PBEsol run on cubic perovskite YRh₃B finished: atomic volume = 14.3 A^3/atom; vs measured: volume = 14.44 Å³/atom (diffraction)
rev-vdW-DF2 run on B2 IrAl (remark: doubtful) finished: average DOS within approximately ±0.2 eV of the Fermi level = 0.285 states/eV per atom
PW91 run on Ti2CSn MAX phase (space group P63/mmc), -1% uniaxial strain along [0001] finished: average DOS within approximately ±0.2 eV of the Fermi level = 0.449 states/eV per atom
PET-OMAD-S (machine-learned potential) run on ordered Ga₀.₅Al₀.₅N (space group P4/mmm) finished: E_f = -0.76 eV atom⁻¹
PBEsol run on Heusler ScPt₂In finished: bulk modulus = 162 GPa
LDA run on BInN₂ (space group I4̄2d) (remark: doubtful) finished: hole eff. mass (directional harmonic avg.) = 0.882 m0
PBEsol run on ordered Cd₀.₅Zn₀.₅S (space group P4̄m2), P = 0.5 GPa finished: relative volume change = -0.709 %
PET-OMat-S+D3(BJ) (machine-learned potential) run on half-Heusler LiMgP (space group F4̄3m) finished: lowest optical phonon frequency at Γ (imaginary shown as negative) = 322.1 cm⁻¹, mean phonon thermal conductivity κph at a temperature of 300 K = 12.02 W/(m K), mean κ_lat of the monoisotopic crystal at T = 300 K = 12.44 W/(m K)